{"formula": "IrCoCuAl", "sg": "#216", "xc": "GGA-PBE", "remark": "without LO-TO splitting", "highest phonon wavenumber at q = 0 (without LO–TO splitting) [cm⁻¹]": 316}
{"formula": "PtNiAl3", "sg": "#156", "case": "+2% biaxial strain in the (0001) plane", "xc": "GGA-PBE", "unit-cell parameter a [Å]": 4.234, "cell length c [Å]": 5.029, "calculated density [g cm⁻³]": 7.119, "average nearest-neighbour interatomic distance [Å]": 2.489, "smallest first-neighbour distance of platinum [Å]": 2.498, "longest Pt bond length in the first coordination shell [Å]": 2.887}
{"formula": "InAuO", "sg": "#67", "xc": "LDA", "enthalpy of formation [eV per atom]": -0.40}
{"formula": "ZrMoS4", "sg": "P-6m2", "case": "+1% biaxial strain in the (0001) plane", "xc": "vdW-DF2", "remark": "doubtful", "mean density of states in a window of roughly ±0.2 eV centred on EF [states/eV per atom]": 0.134}
{"formula": "Ni4AgCuSn2", "sg": "R-3m", "case": "+0.75% uniaxial strain along [0001]", "xc": "GGA-PBEsol", "mean density of states in a window of roughly ±0.2 eV centred on EF [states/eV per atom]": 0.523, "energy relative to the unstrained structure [meV/atom]": 0.420, "longitudinal stress in uniaxial tension (+) or compression (−) [GPa]": 1.499}
{"formula": "KCuMnN2", "sg": "P-4m2", "xc": "GGA-PBE", "net spin moment [Bohr magnetons per atom]": 0.60}
{"formula": "Li6NiCl8", "sg": "#225", "xc": "GGA-PBE", "volume per atom [Å^3/atom]": 18.0}
{"formula": "In2PAs", "sg": "#160", "xc": "GFN1-xTB (tight binding)", "elastic constant C44 [GPa]": 14.94, "Hill-averaged Poisson ratio": 0.362, "theoretical Vickers hardness (Hv, empirical model) [GPa]": 2.739, "longitudinal wave speed cL in a polycrystal [km s⁻¹]": 4.053, "shear sound speed (polycrystalline) [km s⁻¹]": 1.884, "Debye temperature from elastic wave velocities [K]": 209.9}
{"formula": "AgCu2Sb", "sg": "F-43m", "xc": "r²SCAN", "mean density of states in a window of roughly ±0.2 eV centred on EF [states/eV per atom]": 0.287, "avg. Fermi velocity vF [10⁵ m/s]": 6.446}
{"formula": "Ba2InNbO6", "sg": "P4/mmm", "xc": "r²SCAN", "theoretical Eg (direct) [eV]": 1.760}
{"formula": "PtNi3GeSi", "sg": "P3m1", "xc": "GGA-PBE", "mean density of states in a window of roughly ±0.4 eV centred on EF [states/eV per atom]": 0.471}
{"formula": "rhombohedral Sb", "sg": "R-3m", "case": "at 6 GPa", "xc": "PBE+D3", "avg. Fermi velocity vF [10⁵ m/s]": 6.986}
{"formula": "Ga3AlAs2Bi2", "sg": "#6", "xc": "GGA-PBEsol", "theoretical electronic band gap [eV]": 0.00}
{"formula": "In8SeSTe6", "sg": "#35", "case": "at 1 GPa", "xc": "GGA-PBE", "volume per atom [Å^3/atom]": 31.0}
{"formula": "TiAl (titanium monoaluminide)", "sg": "#123", "case": "on the lattice of MnAl", "xc": "PET-OMat-S (machine-learned potential)", "shear modulus (VRH average) [GPa]": 99.49, "VRH-averaged elastic modulus E [GPa]": 260.4, "elastic constant C11 [GPa]": 333.6, "elastic constant C12 [GPa]": 149.2, "elastic constant C13 [GPa]": 203.9, "elastic constant C33 [GPa]": 263.1, "measured": "unstrained TiAl (L1_0 (gamma), P4/mmm): Young's modulus = 174.1 GPa (polycrystal, 298 K, single-phase, composition off-stoichiometric, electropolished, tensile test); unstrained TiAl (γ, P4/mmm): shear modulus = 75.7 GPa (298 K)"}
{"formula": "SnSi5C6", "sg": "P3m1", "xc": "GW (G0W0 from PBEsol)", "theoretical Eg (direct) [eV]": 3.377}
{"formula": "Sn (elemental tin)", "sg": "#225", "case": "+2.4% uniaxial strain along [111]", "xc": "GGA-PBEsol", "remark": "doubtful: the k-mesh, or the interpolation on it, may be too coarse", "energy relative to the unstrained structure [meV/atom]": -2.010, "longitudinal stress in uniaxial tension (+) or compression (−) [GPa]": 0.061}
{"formula": "Li2AsPS6", "sg": "#8", "xc": "HSE06@PBE", "theoretical Eg (direct) [eV]": 2.835}
{"formula": "CaCdZnS3", "sg": "P3m1", "case": "+1% biaxial strain in the (0001) plane", "xc": "PET-OMat-S (machine-learned potential)", "energy relative to the unstrained structure [meV/atom]": 1.266, "mean in-plane stress (negative in compression) [GPa]": 0.777}
{"formula": "crednerite CuMnO2", "case": "+1.5% uniaxial strain along [010]", "xc": "GGA-PBEsol", "largest local spin magnetic moment μ_spin [μ_B]": 3.230, "energy relative to the unstrained structure [meV/atom]": 1.309, "measured": "CuMnO2 (C2/m): ordered moment = 3.03 μB (for Mn, roughly, at 4 K, by neutron diffraction, on a powder)"}
{"formula": "FeSi-type OsSi", "sg": "P213", "xc": "GGA-PBE", "theoretical Eg (direct) [eV]": 0.552, "measured": "band gap = 0.34 eV (direct)"}
{"formula": "Li2ZnSnSe4", "sg": "#82", "case": "-1% biaxial strain in the (001) plane", "xc": "GGA-PBEsol", "average electron effective mass [m0]": 0.23}
{"formula": "calcite-type gallium orthoborate", "case": "+3% biaxial strain in the (0001) plane, other dimensions held", "xc": "PBE0@PBE", "theoretical electronic band gap [eV]": 5.50}
{"formula": "ZnGa4", "sg": "#125", "xc": "GGA-PBEsol", "mean density of states in a window of roughly ±0.2 eV centred on EF [states/eV per atom]": 0.351}
{"formula": "MgIn2S4 (magnesium thioindate)", "sg": "#227", "xc": "GGA-PBEsol", "enthalpy of formation [eV per atom]": -0.87}
{"formula": "Pt2PdNiSi4", "sg": "#6", "xc": "GGA-PBE", "enthalpy of formation [eV per atom]": -0.59}
{"formula": "GeSiO4", "sg": "#5", "case": "-0.8% biaxial strain in the (001) plane", "xc": "LDA", "longest Si bond length in the first coordination shell [Å]": 1.628, "out-of-plane strain normal to (001) [%]": 0.257}
{"formula": "HfMoCN", "sg": "#156", "case": "-2% biaxial strain in the (0001) plane", "xc": "LAK", "mean density of states in a window of roughly ±0.2 eV centred on EF [states/eV per atom]": 0.349, "avg. Fermi velocity vF [10⁵ m/s]": 3.684}
{"formula": "NaLaRu2O6", "sg": "#123", "xc": "GGA-PBE", "theoretical electronic band gap [eV]": 0.00}
{"formula": "CoFeGa4O8", "sg": "F-43m", "case": "at 9 GPa", "xc": "SevenNet-0 (machine-learned potential)", "volume per atom [Å^3/atom]": 10.4}
{"formula": "NiRu", "sg": "R-3m", "case": "on the lattice of NiCu", "xc": "LDA", "theoretical electronic band gap [eV]": 0.00}
{"formula": "Ta2CS", "sg": "R-3m", "case": "-2.4% biaxial strain in the (10-10) plane", "xc": "GGA-PBEsol", "mean density of states in a window of roughly ±0.2 eV centred on EF [states/eV per atom]": 0.326, "avg. Fermi velocity vF [10⁵ m/s]": 5.899, "energy relative to the unstrained structure [meV/atom]": 22.06, "mean in-plane stress (negative in compression) [GPa]": -11.13}